Computed values

Calculations on anatase-type zirconium dioxide [I41/amd] (uniaxial strain ∥ [001]: +3%) with DFT-PBEsol yield a volume of 14.4 Å³ per atom. In the lab, unstrained ZrO2 (P21/c) shows a volume of 11.70 Å³/atom (diffraction).